Simulation summary

PBE+D3(BJ) run on cubic AlCl6Cs2Na (No. 225), (001) biaxial strain, ε = -2% (remark: doubtful) finished: hole eff. mass (directional harmonic avg.) = 1.558 m_0
r²SCAN run on B4N3P (P-43m) (remark: without LO-TO splitting) finished: highest phonon wavenumber at q = 0 (without LO–TO splitting) = 1191 cm⁻¹
DFT-LDA run on rhombohedral AgLaO2 (No. 166), under an applied pressure of 10 GPa finished: cell volume per atom = 17.3 Å^3/atom
r²SCAN+D4 run on rhombohedral AgMg (No. 166), (0001) biaxial strain, ε = -4.5% (remark: doubtful) finished: mean carrier speed at the Fermi energy = 11.31 10⁵ m/s
DFT-LDA run on monoclinic CNZr2 (No. 12), (001) biaxial strain, ε = +3.6% finished: average DOS within approximately ±0.2 eV of the Fermi level = 0.281 states/eV per atom
GGA-PBEsol run on wurtzite CdO (No. 186), (11-20) biaxial strain, ε = -2% finished: lattice constant a = 3.610 angstrom, c lattice constant = 5.574 angstrom, mass density = 6.624 g/cm³, mean distance to the closest neighbouring atom = 2.183 angstrom, shortest Cd–neighbor distance in the first coordination shell = 2.183 angstrom, maximum distance from Cd to its first-shell neighbors = 2.219 angstrom; vs lab value: unstrained CdO (cubic, Fm-3m): density = 8.15 g/cm³ (298 K)
GGA-PBE run on antifluorite Ag2Te (No. 225) finished: mass density = 7.457 g/cm³, mean distance to the closest neighbouring atom = 2.917 angstrom, lattice constant a = 6.737 angstrom, average Ag-site bond length (4 nearest neighbors) = 2.917 angstrom; vs lab value: density = 8 g/cm³ (β, cubic, X-ray), a = 6.58 Å (β, cubic)
optB88-vdW run on cubic AgAlCl6Cs2 (No. 225) finished: cell volume per atom = 26.9 Å^3/atom
r²SCAN run on hexagonal AuPt (No. 187) finished: bulk modulus B = 204 GPa
SevenNet-l3i5 (machine-learned potential) run on tetragonal As2In3P (No. 119) finished: softest optical mode frequency at q = 0 (negative if unstable) = 54.08 cm⁻¹
HSE06@PBE run on InGa2AlO6 (R3) finished: computed electronic band gap = 4.31 eV
GGA-PBE run on orthorhombic Cd3HgSe2Te2 (No. 25), (001) biaxial strain, ε = -3% finished: computed electronic band gap = 0.00 eV
DFT-LDA run on Tl2TeCl6 (Fm-3m), -2% uniaxial strain along [001] (remark: doubtful) finished: hole eff. mass (directional harmonic avg.) = 2.391 m_0
PET-OMAD-S (machine-learned potential) run on tetragonal AsILi4 (No. 139) finished: enthalpy of formation = -0.58 eV per atom
GGA-PBEsol run on S6Sn2V, free-standing 2D crystal finished: spin polarization near EF = 90.96 %, maximum spin magnetic moment on a single atom = 0.937 Bohr magnetons
GGA-PBE run on rhombohedral AlO6Sc3 (No. 146), -3% [0001] uniaxial strain finished: computed electronic band gap = 4.24 eV
rSCAN run on wurtzite SeZn (No. 186), (0001) biaxial strain, ε = -0.75% finished: cell volume per atom = 22.3 Å^3/atom; vs lab value: unstrained SeZn (P63mc): volume = 22.39 Å³/atom (diffraction)
PBE+D3(BJ) run on MgPbS2 (Pmmn), +1% uniaxial strain along [100] finished: computed minimum direct band gap = 1.551 eV
r²SCAN run on Ti3SiO8 (Cmmm) finished: computed minimum direct band gap = 1.995 eV
PBE+D3(BJ) run on NaLaS2 (R-3m), at 4.5 GPa finished: computed minimum direct band gap = 2.652 eV
GGA-PBE run on trigonal I2KTl (No. 164) finished: enthalpy of formation = -1.17 eV per atom
PBE+D3(BJ) run on trigonal Al4S2SeTe (No. 156), -0.75% [1-100] uniaxial strain finished: strain energy per atom = 0.420 meV per atom, uniaxial stress (tension positive) = -0.662 GPa
MACE-MPA-0 (machine-learned potential) run on trigonal BLiSe2 (No. 156), (0001) biaxial strain, ε = +3% finished: strain energy per atom = 8.468 meV per atom, avg. in-plane stress (+ = tension) = 2.369 GPa
GGA-PBEsol run on rhombohedral ordered InP0.6As0.4 (No. 160), +1% [0001] uniaxial strain finished: mean ε_trans = -0.212 %